[HSE06+D3] CrB-type NbB (Cmcm): volume = 11 Å³ per atom [experiment: volume 11.39 Å³/atom (diffraction)]
[r²SCAN] InF3 (R-3c): volume = 15 Å³ per atom [experiment: volume 15.19 Å³/atom (diffraction)]
[vdW-DF-cx] antifluorite Rb2O (Fm-3m): volume = 25 Å³ per atom [experiment: volume 25.52 Å³/atom (diffraction)]
[revPBE+D3] hexagonal MnLuO3 (P6_3cm): volume = 12 Å³ per atom [experiment: volume 12.04 Å³/atom (diffraction)]